Calculated properties

PBE+U predicts that Eu2Pt5Pd2In16 (Cmmm) has an E_f of -0.47 eV atom⁻¹.

DFT (PBEsol) predicts that Y2Ni8GaAl (Cmmm) ((010) biaxial strain, ε = +1%) has a lattice constant a of 4.980 Å, a unit-cell parameter b of 8.286 Å, a unit-cell edge length c of 8.010 Å, a calculated density of 7.476 g cm⁻³, a mean distance to the closest neighbouring atom of 2.479 Å and a min. Al–1NN distance of 2.417 Å.

PBE+U gives CsLaCrO4 (P4/nmm) a lattice constant a of 3.960 Å and a unit-cell edge length c of 14.50 Å.

PBE+D3(BJ) gives MgSnO2 (Imma) (ε_[010] = +1%, uniaxial) a strain energy of 1.060 meV atom⁻¹ and a σ (uniaxial, tension positive) of 2.068 GPa.

GFN1-xTB (tight binding) gives W2Mo2SSe7 (P3m1) (remark: doubtful) an effective mass of electrons of 1.06 m₀.

DFT (PBE) predicts that V4Au5 (I4/mmm) has an average volume per atom of 16.1 Å³/atom.

DFT (PBEsol) gives WCr2B3 (Amm2) (+1% biaxial strain in the (001) plane) a calculated bandgap energy of 0.00 eV.

B3LYP gives SiGe (P21/m) (-1.2% biaxial strain in the (001) plane) a calculated bandgap energy of 1.59 eV. Experimentally, Si0.5Ge0.5 (alloy, amorphous) has an optical gap of 1.43 eV (film, hydrogenated a-Si,Ge:H, about 50 at.% Ge, magnetron sputtered, Tauc plot).

DFT (LDA) predicts that Al3As2Sb (Imm2) (+2.25% shear strain between [100] and [001]) has an orientationally averaged effective hole mass (harmonic average) of 0.195 m₀.

GW (G₀W₀@PBEsol) gives 2H-cuprous aluminate a calculated Eg^dir of 3.092 eV.

WC predicts that TiNbMoSi6 (P2) ((001) biaxial strain, ε = +2.4%) has an average volume per atom of 14.5 Å³/atom.

DFT (PBE) predicts that Ta2O5 (Cmmm) (+3% uniaxial strain along [001]) has an average volume per atom of 14.5 Å³/atom. Measurements on unstrained Ta2O5 (Pmmm) find a volume of 12.73 Å³/atom (diffraction).

DFT (PBEsol) predicts that Li2I3 (R-3c) (at 4 gigapascals) has a calculated density of 5.287 g cm⁻³, a mean distance to the closest neighbouring atom of 2.766 Å, a min. Li–1NN distance of 2.766 Å, a longest Li bond length in the first coordination shell of 3.354 Å and a relative change in volume ΔV/V0 of -13.79 %.

DFT (PBE) predicts that hafnia (HfO2) (C2/m) ((100) biaxial strain, ε = +0.8%) has an average volume per atom of 14.8 Å³/atom. In experiments on unstrained HfO2 (P21/c), the volume is 11.53 Å³/atom (diffraction).

PET-OMat-S (machine-learned potential) predicts that InGa3Al2N6 (Cm) (-1.5% biaxial strain in the (010) plane) has a strain energy of 5.936 meV atom⁻¹ and a mean in-plane normal stress in the tension-positive convention of -5.267 GPa.

DFT (r2SCAN) predicts that gamma-copper iodide (F-43m) ((111) biaxial strain, ε = -0.75%) has an average volume per atom of 27.5 Å³/atom. Experimentally, unstrained CuI (F-43m) has a volume of 27.74 Å³/atom (diffraction).

DFT (PBE) gives Cr2NiP (I-4) a calculated Eg sampled on the k-grid (possibly larger than the full-zone gap, set to 0 when less than 0.1 eV) of 0.00 eV.

rVV10 predicts that W2MoS6 (P3m1) ((0001) biaxial strain, ε = -1.5%) has a strain energy of 7.139 meV atom⁻¹ and a mean in-plane normal stress in the tension-positive convention of -4.201 GPa.

DFT (r2SCAN) predicts that CsK2V2F9 (P63/mmc) has a net magnetization of 0.29 μB/atom.

DFT (PBE) gives ZrTi9Ge6 (Amm2) a density of states within about 0.4 eV of the Fermi energy of 0.752 states/eV per atom.

DFT (PBE) gives Ga2CO (R3m) an average volume per atom of 12.8 Å³/atom.

DFT (PBEsol) gives CuIn2Te4 (I-4) ((100) biaxial strain, ε = +1%) a unit-cell edge length c of 12.14 Å, a calculated density of 6.154 g cm⁻³, a mean distance to the closest neighbouring atom of 2.619 Å, a min. In–1NN distance of 2.798 Å, a longest In bond length in the first coordination shell of 2.813 Å and a lattice strain perpendicular to the (100) planes of -1.212 %.

AM05 gives ZrTa2 (Fd-3m) a calculated bandgap energy of 0.00 eV.

DFT (PBE) gives NaLiTaNbO6 (R3) an E_f of -2.59 eV atom⁻¹.